First-principles data

formula, space group, case, theory, volume per atom [Å^3/atom], expt.
NaInTe2, I-42d, -, HSE06, 38.7, NaInTe2 (I4/mcm): volume = 31.53 Å³/atom (diffraction)
RbOsCl6, R-3, -, r2SCAN+rVV10, 25.9, -
TiFeRh2, Fm-3m, -, r²SCAN, 13.9, -
La2Ni9Zn8, R-3m, -, r²SCAN, 14.1, -
LaTiNbO6, C2, -, r²SCAN, 13.2, -
Mn2FeBe3, P63/mmc, -, r²SCAN, 9.9, -
PtSnBr6, R-3, -, rev-vdW-DF2, 29.2, -
Pb5Bi2O8, I4/mmm, -, r2SCAN+rVV10, 18.9, -
Lu2PdSe4, P21/c, nonmagnetic calculation, r2SCAN+rVV10, 21.8, -
Li2NiO2, Immm, -, r²SCAN, 9.2, volume = 9.39 Å³/atom (diffraction)
KLaCu2Sb2, Pnnm, -, LDA, 24.1, -
In2V2O7, C2, -, r2SCAN+U, 16.0, -
PbZr5Te3Se, P3m1, -, r²SCAN, 23.5, -
Rb2MoF6, Cmc21, -, r2SCAN+U, 17.3, -
KLaSe2, P4/mmm, nonmagnetic calculation, r²SCAN, 28.5, -
Rb2K2O(O2), Cmmm, -, r2SCAN+rVV10, 25.8, -
NaLu3CO3, Pm-3m, -, r²SCAN, 13.0, -
CsGdO2, P63/mmc, -, GGA-PBE, 19.4, -
CuInGeSe4, I-4, -, r2SCAN+rVV10, 25.1, -
ordered In0.2Al0.8P, I-4, -, r2SCANh, 21.4, -
BaTe2, Pa-3, -, GGA-PBE, 47.6, -
NiTi2N3, P-3m1, -, r2SCAN+rVV10, 9.3, -
Ti2CN, Fd-3m, -, GGA-PBE, 9.9, -
Ti3Ta2MoB4, Amm2, -, r²SCAN, 11.8, -